r2SCAN+U predicts that BiNiO(BO3) [Pnma] has a volume of 11.2 Å³/atom.
DFT (r2SCAN) gives Ni4UB [P6/mmm] a calculated band gap of 0.00 eV.
r2SCAN+rVV10 gives YbHO [F-43m] a formation energy of -2.27 eV/atom.
r2SCAN+rVV10 gives LaCN2F [Cmcm] a density of 5.01 g/cm³, an energy above competing phases of -30 meV/atom and a cohesive energy of 6.43 eV/atom.
DFT (r2SCAN) gives ScTlS2 [P63/mmc] a magnetic moment of 0.00 μB/atom.
DFT (r2SCAN) gives PtLa2As [I41/amd] a formation energy of -1.42 eV/atom.
r2SCAN+rVV10 predicts that VS2I2 [P-1] has a calculated least direct gap of 1.33 eV.
hybrid DFT (HSE06) gives β-Li3N a magnetic moment of 0.00 μB/atom.
DFT (r2SCAN) gives MnO [Pbca] a calculated least direct gap of 0.86 eV.
DFT (r2SCAN) predicts that SrPd2Tl [R-3m] (no spin) has a density of 8.63 g/cm³, a cohesive energy of 3.55 eV/atom and a states at Fermi level of 0.45 per eV per atom.
DFT (r2SCAN) predicts that TiCaF6 [Fm-3m] has a density of 2.40 g/cm³ and a cohesive energy of 5.42 eV/atom.
DFT (r2SCAN) predicts that Mg2NiH6 [Fm-3m] has a density of 2.94 g/cm³, an energy above competing phases of 116 meV/atom, a cohesive energy of 2.57 eV/atom and a states at Fermi level of 0.13 per eV per atom.
r2SCAN0 gives matlockite-type SrClF a magnetic moment of 0.00 μB/atom.
DFT (r2SCAN) gives HfAsTe [Immm] a magnetic moment of 0.00 μB/atom.
DFT (PBE) predicts that ZrPd3Si3 [Cmcm] has a magnetic moment of 0.00 μB/atom.
DFT (PBE) gives ThGeTe [I4/mmm] a volume of 27.4 Å³/atom.
r2SCANh predicts that CuLi5Se3 [Imm2] has a calculated least direct gap of 3.12 eV, a density of 3.58 g/cm³ and an energy above competing phases of 9 meV/atom.
DFT (r2SCAN) gives K3(CO3)F [R-3c] a volume of 16.0 Å³/atom. When it is measured, the volume is 16.27 Å³/atom (diffraction).
r2SCAN+rVV10 gives Eu2OI2 [P-3m1] a volume of 28.8 Å³/atom.
DFT (r2SCAN) gives NbSn2LuO6 [R3m] a magnetic moment of 0.00 μB/atom.
DD-r2SCANH with spin-orbit coupling predicts that vacancy-ordered double perovskite SnRb2Br6 [Fm-3m] has a calculated band gap of 3.35 eV.
hybrid DFT (HSE06) gives Mn2SmBaO5 [P4/nmm] a density of 6.61 g/cm³ and an energy above competing phases of -33 meV/atom.
AMSET in r2SCAN with spin-orbit coupling predicts that double perovskite CuCs2SbBr6 (temperature: 300, carriers: electrons, doping: 19) has a Seebeck coefficient with 10¹⁹ electrons per cm³ at 300 K by AMSET of -238 μV/K.
DFT (PBE) predicts that CeTe [Pm-3m] has a formation energy of -1.24 eV/atom. Measurements on CeTe (Fm-3m) find a formation enthalpy of -72 kcal/mol (298 K).
r2SCAN+rVV10 gives CuLaSe2 [P21/c] an energy to give off solid Se of 0.60 eV per Se atom and a mass that the first step gives off as Se of 11.0 %.
DFT (r2SCAN) gives Cs2InGaH4 [P21/m] a magnetic moment of 0.00 μB/atom.
hybrid DFT (HSE06) gives ZrSe2S [P21/m] a calculated band gap of 1.28 eV.
r2SCAN+rVV10 predicts that WTa3S8 [R3m] has a calculated band gap of 0.00 eV.
DFT (r2SCAN) predicts that AgTlK2F6 [Fm-3m] has a density of 4.63 g/cm³, an energy above competing phases of 67 meV/atom and a cohesive energy of 3.43 eV/atom.
DFT (r2SCAN) predicts that Zn3Rh [I4/mmm] (spin-restricted) has a density of 9.22 g/cm³, a cohesive energy of 2.83 eV/atom and a states at Fermi level of 0.306 per eV per atom.
hybrid DFT (HSE06) gives AlHTe [Pca21] a calculated least direct gap of 3.92 eV, a density of 3.16 g/cm³ and an energy above competing phases of 31 meV/atom.
r2SCAN+rVV10 gives NiAs-type SnCu (wavelength: 633, thickness: 10) a least plasma energy over polarisations of 7.68 eV, a reflectance at 633 nm of 78 %, a plasmonic quality −ε1/ε2 at 633 nm of 0.84, a lightness L* of 92, a redness a* of -2 and a yellowness b* of 1.